Calculated properties

## SrSb2 in P21/m
DFT-PBEsol results
average DOS within approximately ±0.4 eV of the Fermi level: 0.295 states/eV per atom

## Pd2CuNiIn4Bi2 in P3m1, #156, 2/2 superlattice
DFT-HSE06 results
average DOS within approximately ±0.4 eV of the Fermi level: 0.361 states/eV per atom

## Ti6TlInN2 in P4/mmm, #123, 2/2 superlattice
vdW-DF results
average DOS within approximately ±0.4 eV of the Fermi level: 1.082 states/eV per atom

## Cr3Fe3N2 in P312, 2 + 2 superlattice
mBEEF results
average DOS within approximately ±0.4 eV of the Fermi level: 0.771 states/eV per atom
spin polarisation in the vicinity of the Fermi level: -8.91 %
largest atomic spin magnetic moment: 2.391 μB

## PdTeSe in P-3m1, 2 + 2 superlattice
DFT (LDA) results
average DOS within approximately ±0.4 eV of the Fermi level: 0.441 states/eV per atom

## TaNb2Si2 in P4/mbm, #127
DFT-r2SCAN results
average DOS within approximately ±0.4 eV of the Fermi level: 0.508 states/eV per atom

## LuScSe4 in P4mm, #99, 3/3 superlattice
DFT-PBEsol results
average DOS within approximately ±0.4 eV of the Fermi level: 0.170 states/eV per atom

## Pt2Mo-type MoNi2 in Immm
DFT-r2SCAN results
average DOS within approximately ±0.4 eV of the Fermi level: 0.673 states/eV per atom
modulus of rigidity (Hill average): 102.3 GPa
modulus of elasticity (Hill average): 270.9 GPa
isotropic Poisson ratio (VRH): 0.324
polycrystalline longitudinal sound velocity: 6.317 km/s
polycrystalline shear wave velocity: 3.227 km/s

## Ni3HgGa2 in P4/mmm, #123
DFT-r2SCAN results
average DOS within approximately ±0.4 eV of the Fermi level: 0.468 states/eV per atom

## MoWIrPt5 in Amm2, #38, 1/1 superlattice
TASK results
average DOS within approximately ±0.4 eV of the Fermi level: 0.685 states/eV per atom

## TiTaV2Ge2 in P4mm, #99
DFT-HSE06 results
average DOS within approximately ±0.4 eV of the Fermi level: 0.313 states/eV per atom

## TaNbMo8 in P4/n, #85, 2/2 superlattice
DFT-r2SCAN results
average DOS within approximately ±0.4 eV of the Fermi level: 0.497 states/eV per atom

## CuAu-type NiPt
DFT-PBEsol results
average DOS within approximately ±0.4 eV of the Fermi level: 1.518 states/eV per atom
spin polarisation in the vicinity of the Fermi level: -32.71 %
largest atomic spin magnetic moment: 0.683 μB
measured: Ni0.5Pt0.5 (alloy, Fm-3m): ordered moment = 0.28 μB (for Ni, magnetic diffuse neutron scattering)

## InSb2 in P6/mmm, #191
DFT-PBEsol results
average DOS within approximately ±0.4 eV of the Fermi level: 0.506 states/eV per atom

## TaMnNi2 in I4/mmm
rSCAN results
average DOS within approximately ±0.4 eV of the Fermi level: 0.631 states/eV per atom
spin polarisation in the vicinity of the Fermi level: -48.00 %
largest atomic spin magnetic moment: 2.861 μB

## LaPt4 in I4/mmm
optPBE-vdW results
average DOS within approximately ±0.4 eV of the Fermi level: 1.112 states/eV per atom